Calculated properties

Within LDA, rhombohedral PbCdS2 (R-3m) (on the lattice of PbCdSe2) (remark: doubtful) is found to have an electron effective mass m* of 0.23 m₀.
Within HSE06, tetragonal ordered CaTe0.5Se0.5 (P4/nmm) is found to have a calculated energy gap of 2.3 eV.
NiAs-type molybdenum mononitride (P63/mmc) was studied in PBE, where its average volume per atom equals 10 Å³/atom. In the lab, MoN (P63mc) shows a volume of 10.01 Å³/atom (diffraction).
Within PET-MAD-S 1.6 (machine-learned potential), AlSb (aluminum antimonide) (+3% biaxial strain in the (001) plane) is found to have a strain energy of 11.91 meV per atom and an average in-plane stress (tensile positive) of 2.186 GPa.
Within PBE+U, Cd3Cr2O7 (Cmcm) is found to have a formation enthalpy of -1.6 eV/atom.
cubic CoAl (cobalt aluminide) (P213) (+0.5% uniaxial strain along [001]) was studied in PBEsol, where its theoretical density equals 6.065 g/cc, its mean nearest-neighbor separation equals 2.362 Å, its min. Al–1NN distance equals 2.362 Å, its maximum first-shell Al–neighbour separation r_max equals 2.822 Å and its average transverse strain equals -0.130 %. In the lab, unstrained CoAl (B2, Pm-3m) shows a density of 6.14 g/cm³ (from lattice parameters).
orthorhombic Lu2RhCoC2 (Pmmm) was studied in MACE-MPA-0 (machine-learned potential), where its isotropic shear modulus μ (Hill approximation) equals 64.43 GPa and its Young's modulus (Voigt–Reuss–Hill average) equals 167.9 GPa.
Within rev-vdW-DF2, hexagonal ordered W0.5Mo0.5Te2 (P-6m2) (-3% biaxial strain in the (0001) plane) is found to have an average volume per atom of 24 Å³/atom.
hexagonal Zn2Bi (P6/mmm) was studied in PBE (remark: doubtful), where its near-Fermi-level density of states (DOS, window half-width ≈ 0.2 eV) equals 0.415 states/eV per atom.
tetragonal ordered Sn0.5Si0.5C (P-4m2) (on the lattice of GeSiC2) was studied in r²SCAN+rVV10, where its directionally averaged hole effective mass (harmonic mean) equals 0.412 m₀.
tetragonal ZrTi3NbN5 (I4mm) was studied in rev-vdW-DF2 (remark: doubtful: it includes the strain energy of another functional's geometry), where its formation enthalpy equals -1.7 eV/atom.
Within LDA, orthorhombic ordered Hf0.5Zr0.5O2 (Pmmn) (+0.5% uniaxial strain along [100]) is found to have a unit cell dimension a of 3.562 Å, a b-axis length of 3.535 Å, a c-axis lattice parameter of 10.19 Å, a theoretical density of 8.643 g/cc, a mean nearest-neighbor separation of 2.063 Å and a min. Zr–1NN distance of 2.066 Å.
alpha-tin (Fd-3m) (+3% uniaxial strain along [111], other dimensions held) was studied in PBEsol, where its mean nearest-neighbor separation equals 2.848 Å, its min. Sn–1NN distance equals 2.848 Å and its maximum first-shell Sn–neighbour separation r_max equals 2.870 Å.
Within r²SCAN+D3(BJ), Pt4Se7Te (Cm) (-2.4% biaxial strain in the (001) plane) is found to have an average volume per atom of 21 Å³/atom.
rhombohedral ordered In0.5Al0.5P0.5As0.5 (R3m) was studied in HSE06+D3(BJ), where its calculated energy gap equals 1.4 eV.
Within PBE+D3(BJ), trigonal ordered ZrSTe0.5Se0.5 (P3m1) is found to have a near-Fermi-level density of states (DOS, window half-width ≈ 0.4 eV) of 0.188 states/eV per atom.